## HfGeSi₄C₆ (P3m1), (1+1) SL
hybrid DFT (HSE06) results
computed energy band gap: 1.44 eV

## In₂AlGaN₄ (Pm), (1+1) SL
PBE+D3(BJ) results
computed energy band gap: 0.99 eV

## InGaAl₂N₄ (P222₁), (2+2) SL
DFT (r2SCAN) results
computed energy band gap: 2.30 eV

## NbTaSi₄ (F222)
revPBE results
computed energy band gap: 0.00 eV

## MgPtHgSi (P63mc)
WC results
computed energy band gap: 0.00 eV

## Mn2SbAs (P-3m1), 4 + 4 superlattice
DFT (PBEsol) results
computed energy band gap: 0.00 eV

## Ti2TaNbSi2Ge2 (Pmm2), 1 + 1 superlattice
RPBE results
computed energy band gap: 0.00 eV

## Pt₂NiPdSi₄ (Pm), (1+1) SL
rSCAN results
computed energy band gap: 0.00 eV

## Al₂SbAs (P-4m2), (1+1) SL
GW (G0W0@PBE) results
computed energy band gap: 1.14 eV

## ZrWSn₂S₈ (C2/m)
HSE03 results
computed energy band gap: 0.00 eV

## MoSeTe, 2D sheet, bilayer, one layer rotated by 180°, Te directly above Mo
hybrid DFT (HSE06) results
computed energy band gap: 1.20 eV

## LiTaO3 (R-3c)
HSE06@PBE results
computed energy band gap: 5.17 eV
measured: LiTaO3 (R3c): band gap = 4.64 eV (optical absorption edge)

## Al2O3 (Cmc21)
hybrid DFT (HSE06) results
computed energy band gap: 6.00 eV
measured: Al2O3 (α (sapphire), R-3c): band gap = 8.8 eV

## In₂GaAlAs₂P₂ (Pmm2), (1+1) SL
DFT (PBE) results
computed energy band gap: 0.48 eV

## WSeTe, sheet, two layers, turned 180°, Se over a hollow
HSE06@PBE results
computed energy band gap: 1.37 eV

## SnGeSeS (Pm), 1 + 1 superlattice
DFT (PBE) results
remark: doubtful: the gap is so narrow that the bands may be crossed or inverted
computed energy band gap: 0.13 eV

## TaNb₂C₃ (Cm)
DFT (r2SCAN) results
computed energy band gap: 0.00 eV

## InGaSSe, 2D sheet, bilayer, one layer rotated by 180°, Se directly above In
HSE06+D3(BJ) results
computed energy band gap: 2.15 eV

## NbMoS₄ (P-6m2)
TPSS results
computed energy band gap: 0.00 eV

## hexagonal zinc selenide
DFT (LDA) results
computed energy band gap: 1.29 eV
measured: band gap = 2.8 eV (wurtzite)

## CaLa (P4/mmm), 1 + 1 superlattice
PBE+D3 results
computed energy band gap: 0.00 eV

## Na2TaNbO6 (Pmm2), 1 + 1 superlattice
DFT (r2SCAN) results
computed energy band gap: 2.62 eV

## K₂TaNbO₆ (R-3m), (2+2) SL
HSE06@PBE results
computed energy band gap: 3.58 eV
measured: KTa0.5Nb0.5O3 (alloy): band gap = 3.6 eV

## Si3H, sheet, two layers, parallel, H over Si
PBE0@PBE results
computed energy band gap: 2.15 eV

## tungsten diselenide (WSe₂), 2D sheet, 180°-twisted bilayer with Se in the hollow position
HSE06@PBE results
computed energy band gap: 1.85 eV

## Mo2TeSSe2 (R3m), 1 + 1 superlattice
DFT (LDA) results
computed energy band gap: 0.32 eV

## HgZnSe₂ (P6₃mc)
B3LYP results
computed energy band gap: 0.93 eV

## chalcopyrite copper aluminum diselenide
DFT (LDA) results
computed energy band gap: 0.74 eV
measured: band gap = 2.7 eV (chalcopyrite, 298 K)

## D019 trititanium aluminide
DFT (LDA) results
computed energy band gap: 0.00 eV
measured: band gap = 0 eV (metallic, no gap)

## InSbSeTe₂, 2D sheet, bilayer, one layer rotated by 180°, Te directly above Se
DFT (LDA) results
remark: doubtful: the gap is so narrow that the bands may be crossed or inverted
computed energy band gap: 0.09 eV

## Pt2NiPdSi2 (P-4m2), 1 + 1 superlattice
rSCAN results
computed energy band gap: 0.00 eV

## bismuth sulfide (Bi₂S₃), 2D sheet, bilayer, parallel stacking, S over S
rev-vdW-DF2 results
computed energy band gap: 0.95 eV